First-principles data

1. LiSc2CSn (P4/mmm, #123): DFT-r2SCAN calculated band gap 0.00 eV
2. MoSnCu6S8 (F-43m, #216), at 2 GPa: LC-ωPBE calculated band gap 6.43 eV
3. Ti2PtS6 (C2/m), at 6 GPa: HSE06+D3(BJ) calculated band gap 0.33 eV
4. Mg5Cu (P4/mmm, #123): DFT-HSE06 calculated band gap 0.00 eV
5. BaAg2Pd (Cmcm), -0.8% biaxial strain in the (100) plane: DFT-r2SCAN calculated band gap 0.00 eV
6. Zn2HgCdTe4 (Pmm2, #25), Pm order with 62% unlike pairs: DFT-r2SCAN calculated band gap 0.89 eV
7. bcc Sr, +1.5% biaxial strain in the (111) plane, other dimensions held: r²SCAN+rVV10 calculated band gap 0.00 eV [measured: unstrained Sr (Fm-3m): band gap = 0 eV (a metal, no gap)]
8. BiAlO3 (C2/m, #12), +1% biaxial strain in the (001) plane: DFT-r2SCAN calculated band gap 2.95 eV
9. Ni3IrHf4 (R-3m, #166): DFT-r2SCAN calculated band gap 0.00 eV
10. MnAu2GeSe4 (I-42m, #121): DFT-HSE06 calculated band gap 0.00 eV
11. HfRh (Pmma), on the lattice of NbRh: r²SCAN+SOC calculated band gap 0.00 eV [measured: unstrained HfRh (phase not stated): band gap = 0 eV (a metal, no gap)]
12. NiGeF4 (Pmn2_1, #31): HSEsol calculated band gap 4.17 eV
13. BiLa2Te (Cmme, #67), -0.75% biaxial strain in the (001) plane: BEEF-vdW calculated band gap 0.00 eV
14. Nb4Ta3Hf (Cmmm, #65): PBEsol+DMFT calculated band gap 0.00 eV
15. AlKSTe (I2_12_12_1, #24): M11 calculated band gap 8.24 eV
16. C18H12 (C2/c), at 1 GPa: HISS calculated band gap 3.28 eV [measured: C18H12 (C2/c) at ambient pressure: optical gap = 3.3 eV (20 K, transmission EELS)]